1. VZrSi$_4$ (P2/c, monoclinic): AM05 density of states within about 0.4 eV of the Fermi energy 0.370 states/eV per atom
2. ordered NiZnP$_{0.5}$As$_{0.5}$ (P4mm, tetragonal): SevenNet-l3i5 (machine-learned potential) (remark: without LO-TO splitting) highest optical phonon frequency at Γ 280 cm-1
3. PbGe$_4$ (I-4m2, tetragonal), under biaxial strain of +1.2% in the (001) plane: DFT (PBEsol) strain component in the direction normal to (001) -1.110 %
4. CuPt-ordered In$_{0.5}$Ga$_{0.5}$As (R3m, rhombohedral): DFT (PBEsol) unit cell dimension a 4.155 Å, cell parameter along the c axis 20.43 Å, crystallographic density D$_x$ 5.454 g/cm^3, average nearest-neighbor distance 2.499 Å, shortest As–neighbor distance in the first coordination shell 2.447 Å, maximum first-shell bond length around arsenic 2.634 Å
5. Y$_2$Sr$_2$CP$_2$ (P-6m2, hexagonal), +3% [1-100] uniaxial strain: r2SCAN meta-GGA density of states within about 0.2 eV of the Fermi energy 0.108 states/eV per atom
6. Br2 Nb1 S1 Se1, ultrathin sheet: DFT (PBE) E$_{vac}$ − E$_{VBM}$ 5.20 eV
7. Sn$_2$Sr (P6/mmm, hexagonal): SCAN density of states within about 0.2 eV of the Fermi energy 0.452 states/eV per atom
8. InTe, free-standing 2D crystal, using the InSe cell parameters: HSE06@PBE calculated direct band gap 2.516 eV
9. LiCa3MgB3N6 (R-3m), +2.4% biaxial strain in the (0001) plane: HSE06 hybrid DFT calculated direct band gap 3.670 eV
10. ordered AlP$_{0.5}$As$_{0.5}$ (R3m, rhombohedral): PET-OMAD-S (machine-learned potential) minimum optical phonon frequency ω$_{min}$ at the Γ point (imaginary modes negative) 58.08 cm-1
11. Pb$_4$Ta$_4$C$_5$Ge$_3$ (P3m1, trigonal): PET-OMat-S (machine-learned potential) (remark: doubtful: it includes the strain energy of another functional's geometry) E$_f$ 0.80 eV per atom
12. NbScBa$_2$O$_6$ (Pmm2, orthorhombic), under biaxial strain of +1.2% in the (010) plane: DFT (PBEsol) (remark: doubtful) m$_e$* 1.00 m₀
13. AuCoFe$_2$ (P4/mmm, tetragonal), under biaxial strain of -3% in the (110) plane: EAM (force field) volume 12.0 Å³ per atom
14. ordered In$_{0.75}$Al$_{0.25}$P (Pmmm, orthorhombic): PET-MAD-S 1.6 (machine-learned potential) E$_f$ 0.14 eV per atom
15. 2H-WTe2 (P63/mmc): DFT-LDA minimum optical phonon frequency ω$_{min}$ at the Γ point (imaginary modes negative) 29.62 cm-1
16. CuMg$_4$Se$_5$ (I4/mmm, tetragonal): DFT (PBEsol) volume 19.4 Å³ per atom
17. NaYS2 (R-3m): PET-MAD-S 1.6 (machine-learned potential) bulk modulus K 49 GPa
18. ordered Sn$_{0.5}$Ge$_{0.5}$O$_2$ (I4$_1$/a, tetragonal): DFT (PBE) volume 10.8 Å³ per atom
19. V2O5 (I4/mmm), at 12 GPa: DFT (PBEsol) volume 14.0 Å³ per atom; vs experiment: V2O5 (Pmmn) at ambient pressure: volume 12.80 Å³/atom (292 K, diffraction)
20. Zn$_3$Cd$_3$S$_5$Se (Cm, monoclinic): DFT (PBEsol) volume 22.5 Å³ per atom
21. Co2GeSi (P21), +1.2% uniaxial strain along [001]: DFT (PBEsol) minimum optical phonon frequency ω$_{min}$ at the Γ point (imaginary modes negative) 117.7 cm-1
22. InPdK (F-43m, cubic), at p = 3 GPa: CHGNet 0.3.0 (machine-learned potential) volume 26.3 Å³ per atom
23. TaHfSi$_2$O$_8$ (C2/m, monoclinic), under biaxial strain of -1.5% in the (100) plane: r2SCAN+D3(BJ) volume 12.0 Å³ per atom
24. ordered Cd$_{0.5}$Hg$_{0.5}$S$_{0.5}$Te$_{0.5}$ (Pmm2, orthorhombic): Stillinger-Weber (force field) (remark: without LO-TO splitting) highest optical phonon frequency at Γ 348 cm-1
25. AgAuPt$_2$ (P2/m, monoclinic), under biaxial strain of -1.5% in the (001) plane: DFT (PBE) volume 16.3 Å³ per atom
26. Pd$_3$Pt$_3$GeSi$_2$ (Amm2, orthorhombic), under biaxial strain of -1.2% in the (001) plane: PET-OMat-S (machine-learned potential) elastic strain energy 1.043 meV/atom, direction-averaged in-plane stress σ$_{ip}$ (positive for tension) -0.941 GPa
27. Ni$_3$CoSi$_8$ (Pmmm, orthorhombic), shear strain of +3.38% between the [001] and [100] directions: RPBE density of states within about 0.4 eV of the Fermi energy 0.228 states/eV per atom, elastic strain energy 1.647 meV/atom, tangential stress 1.167 GPa
28. PdAu$_4$Ag (P-6m2, hexagonal): BLYP E$_f$ -0.03 eV per atom
29. AlB$_4$N$_5$ (R3m, rhombohedral), under biaxial strain of +1% in the (10-10) plane: DFT (PBEsol) cell parameter along the c axis 33.22 Å, crystallographic density D$_x$ 3.397 g/cm^3, average nearest-neighbor distance 1.580 Å, shortest N–neighbor distance in the first coordination shell 1.537 Å, maximum first-shell bond length around nitrogen 1.639 Å, strain component in the direction normal to (10-10) -0.358 %
30. ordered Ge$_{0.5}$Si$_{0.5}$C (P-4m2, tetragonal), (001) biaxial strain, ε$_∥$ = -2.25%, ε$_⊥$ = 0: GW (G0W0 from LDA) calculated band-gap energy 2.25 eV
31. Zr2TiMoS8 (P2/m): DFT-LDA (remark: doubtful: it includes the strain energy of another functional's geometry) E$_f$ -1.35 eV per atom
32. InN (F-43m), -1% uniaxial strain along [111]: DFT (PBE) unit cell dimension a 5.030 Å, crystallographic density D$_x$ 6.724 g/cm^3, average nearest-neighbor distance 2.174 Å, shortest In–neighbor distance in the first coordination shell 2.174 Å, maximum first-shell bond length around indium 2.180 Å, average Poisson strain 0.245 %; vs experiment: unstrained InN (3C, F-43m): a = 4.98 Å (298 K); unstrained InN (cubic, F-43m): density 6.97 g/cm³ (X-ray)